{"compound": "CuPt-ordered Ga2PAs", "space_group": "R3m", "system": "fixed Al2PAs cell", "method": "GFN1-xTB (tight binding)", "softest optical mode frequency at q = 0 (negative if unstable) [cm⁻¹]": 50.11}
{"compound": "BeSiAs2", "space_group": "P-6m2", "method": "DFT (PBE)", "remark": "doubtful: it includes the strain energy of another functional's geometry", "formation energy [eV/atom]": 0.45}
{"compound": "Cd2HgZnTe4", "space_group": "Cm", "method": "r2SCAN meta-GGA", "remark": "doubtful: it includes the strain energy of another functional's geometry", "formation energy [eV/atom]": -0.37}
{"compound": "MoSi7C8", "space_group": "R3m", "system": "-0.5% strain applied along the [0001] axis", "method": "DFT (PBEsol)", "V/N [Å³ per atom]": 10.6}
{"compound": "CuHFCl", "space_group": "R3m", "system": "+2% biaxial strain in the (0001) plane", "method": "PET-MAD-S 1.6+D3(BJ) (machine-learned potential)", "strain energy [meV per atom]": 3.893, "mean biaxial stress (tension positive) [GPa]": 1.821}
{"compound": "B1 PbTe", "expt.": "volume = 33.90 Å³/atom (diffraction)", "method": "DFT (PBEsol)", "V/N [Å³ per atom]": 33.3}
{"compound": "hexagonal delafossite CuScO2", "expt.": "volume = 12.79 Å³/atom (300 K, diffraction)", "method": "WC", "V/N [Å³ per atom]": 12.6}
{"compound": "Pb2ZrTiO6", "space_group": "P4/mmm", "system": "at 5 GPa, started as P4/mmm", "method": "DFT (PBE)", "calculated lowest direct bandgap [eV]": 2.302}
{"compound": "MoCrSe6", "space_group": "Pm", "system": "at 3 GPa", "method": "DFT-LDA", "DOS within ~0.2 eV of EF [states/eV per atom]": 0.358}
{"compound": "NbWSe3Te", "space_group": "P3m1", "method": "DFT-LDA", "DOS within ~0.2 eV of EF [states/eV per atom]": 0.516}
{"compound": "beta-SiC", "system": "-1.5% strain applied along the [110] axis", "method": "Vashishta (force field)", "softest optical mode frequency at q = 0 (negative if unstable) [cm⁻¹]": 896.3}
{"compound": "VTa2NbO8", "space_group": "Cmmm", "method": "revPBE", "remark": "doubtful: it includes the strain energy of another functional's geometry", "formation energy [eV/atom]": -2.42}